Computed values

With HLE17, we obtain for tetragonal magnesium cadmium selenide MgCdSe2 (P-4m2) a theoretical min. direct gap of 2.436 eV.

Calculations on rhombohedral lead mercury zinc telluride PbHg2ZnTe4 (R3m) (constrained to the CdHg2ZnTe4 lattice) with CAM-B3LYP+SOC yield a theoretical min. direct gap of 2.874 eV.

Calculations on orthorhombic zinc cadmium iodide ZnCdI4 (P222_1) (constrained to the ZnCdAt4 lattice) with DD-RSH-CAM yield a theoretical min. direct gap of 4.691 eV.

Calculations on orthorhombic tantalum bismuth vanadium oxide TaBiV2O10 (Amm2) with DD-PBE0+SOC yield a theoretical min. direct gap of 2.780 eV.

With WC, we obtain for tetragonal Zr2N2O (I4/mmm) a theoretical min. direct gap of 1.845 eV.

With DFT-PBEsol, we obtain for ScInN2 (R3m) (-0.5% biaxial strain in the (0001) plane) a theoretical min. direct gap of 1.342 eV.

With DFT-HSE06, we obtain for triclinic MgHgSn2As3P (P1) a theoretical min. direct gap of 0.682 eV.

Calculations on tetragonal tin silicide SnSi7 (P-4m2) (constrained to the GeSi7 lattice) with DFT-HSE06 yield a theoretical min. direct gap of 0.762 eV.

With DFT-PBEsol, we obtain for trigonal TiSi2C3 (P3m1) a theoretical min. direct gap of 1.124 eV.

With WC, we obtain for hexagonal magnesium zinc oxide MgZnO2 (P-6m2) a theoretical min. direct gap of 1.950 eV. In the lab, MgZnO2 (alloy, P63mc) shows a band gap of 4.5 eV (film).

Calculations on Ga2NP (P-4m2) with CAM-B3LYP+SOC yield a theoretical min. direct gap of 4.090 eV.

Calculations on orthorhombic AgHS (Aem2) (+0.75% equibiaxial strain in (100)) with evGW0@PBEsol yield a theoretical min. direct gap of 3.911 eV.

Calculations on Mg2STe (R3m) (+4.5% biaxial strain in the (0001) plane, other dimensions held) with AM05 yield a theoretical min. direct gap of 1.546 eV.

With DFT-HSE06, we obtain for cubic copper(I) iodide (F-43m) (constrained to the CuAt lattice) a theoretical min. direct gap of 2.430 eV. Experiment gives unstrained CuI (F-43m) a band gap of 2.95 eV (298 K).

With DFT-HSE06, we obtain for trigonal gallium aluminum nitride GaAl3N4 (P3m1) (+1.5% [0001] uniaxial strain) a theoretical min. direct gap of 4.559 eV. In the lab, Al0.75Ga0.25N (alloy, wurtzite, P63mc) shows a band gap of 5.25 eV (film, 300 K, deep-UV photoluminescence).

Calculations on rhombohedral germanium carbide (R-3m) (-0.5% equibiaxial strain in (0001)) with mBJ yield a theoretical min. direct gap of 2.708 eV.